Simulation summary

Ta5As4 in No. 87
functional: DFT (PBE)
density: 11.85 g/cm³
mean distance to the nearest neighbour: 2.668 Å
lattice constant a: 9.901 Å
lattice constant c: 3.442 Å
mean distance from the Ta site to its first shell of neighbours: 2.778 Å
measured: a = 9.797, c = 3.43 Å (diffraction)

WNbS2Se2 in No. 156, biaxially strained by +3% in the (0001) plane
functional: PBE+D3(BJ)
volume: 20.2 Å³/atom

YInN2 in No. 164
functional: GLLB-SC
theoretical smallest direct gap: 2.095 eV

GeSi2O6 in No. 21, -2.25% biaxial (001) strain at constant perpendicular cell length
functional: DFT-LDA
energy relative to the unstrained cell: 10.67 meV/atom
mean in-plane stress, positive in tension: -5.540 GPa

ordered MoSe0.5Te1.5 in No. 156, biaxially strained by -0.75% in the (0001) plane
functional: DFT (PBE)
hole mass (harmonic mean over directions): 1.528 m_e

SrTiO3 in No. 99, under 15 GPa
functional: GW (G0W0 from LDA)
theoretical smallest direct gap: 3.901 eV
measured: SrTiO3 (cubic perovskite) at ambient pressure: smallest direct gap 3.75 eV (298 K, Gamma-Gamma)

ordered In0.5Ga0.5P in No. 156, biaxially strained by -3% in the (0001) plane
functional: MACE-MPA-0+D3(BJ) (machine-learned potential)
volume: 22.1 Å³/atom

Mg2ZnO3 in No. 164
functional: DFT (PBEsol)
static dielectric constant: 14.5

TaWMo2Se8 in No. 25, biaxially strained by -1.2% in the (010) plane
functional: PBE+D3(BJ)
remark: doubtful
density of states within about 0.4 eV of the Fermi level: 0.284 states/eV per atom

Zr3Ge3N8 in R3
functional: BLYP
hole mass (harmonic mean over directions): 1.375 m_e

ordered AlP0.8As0.2 in No. 160
functional: GFN1-xTB (tight binding)
bulk modulus: 69 GPa

NiAuSn8 in C222, +2.4% biaxial strain in the (100) plane, other dimensions held
functional: DFT (PBE)
density of states within about 0.2 eV of the Fermi level: 0.416 states/eV per atom